Calculations on the (11-20) surface of GaInPSb in R3m, No. 160 (4.2 Å film) with HSE06+D3(BJ) yield a calculated band gap of 2.11 eV. With DFT (LDA), we obtain for In3Al2P5 in Imm2 a calculated band gap of 1.21 eV. In the lab, In3Al2P5 (alloy, P63mc) shows a band gap of 2.23 eV (nanostructure, 300 K, photoluminescence). Calculations on a (111) thin film of Pt (about 9 Å thick, with Ir for the outermost Pt) with rSCAN yield a calculated band gap of 0.00 eV. Calculations on the (110) surface of BiInIr in F-43m, No. 216 (11.4 Å film) with DFT-PBE yield a calculated band gap of 0.00 eV. Calculations on the (110) surface of HfSnS4 in Imma (10.4 Å film) with DFT-PBEsol yield a calculated band gap of 1.00 eV. Calculations on the (11-20) surface of AlBAs2 in R3m (7.4 Å film) with hybrid DFT (HSE06) yield a calculated band gap of 1.39 eV. With HSE06@PBE, we obtain for K2NaAlF6 in Fm-3m a calculated band gap of 9.49 eV. With HSE06@PBE, we obtain for HfO4Zr in P21, No. 4 a calculated band gap of 6.05 eV. With HSE06@PBE, we obtain for the (001) surface of AgP2 in P21/c, No. 14 (14.5 Å film) a calculated band gap of 0.67 eV. Calculations on the (11-20) surface of HfWVC3 in P3m1 (4.7 Å film) with DFT-PBEsol yield a calculated band gap of 0.00 eV. With SCAN, we obtain for delafossite CuInO2 a calculated band gap of 0.63 eV. With DFT-PBE, we obtain for the (010) surface of Al3CuHf2 in Cm, No. 8 (6.4 Å film) a calculated band gap of 0.00 eV. Calculations on a nanosheet of S4Se2W3 in Cm, No. 8 (2 layers) with DFT (LDA) yield a calculated band gap of 1.23 eV. With DFT-PBEsol, we obtain for Al6Ca2O13Sr2 in Fmm2, No. 42 a calculated band gap of 3.58 eV. Calculations on demicheleite-(I) (BiSI) in Pnma with GLLB-SC yield a calculated band gap of 3.30 eV. In experiments on it, the optical gap is 1.58 eV (light polarised E perpendicular to c). Calculations on the (11-20) surface of Mg3P2 in P-3m1, No. 164 (6.2 Å film) with HSE06@PBE yield a calculated band gap of 1.33 eV. As measured, bulk Mg3P2 (Ia-3) has a band gap of 1.6 eV (approximate value).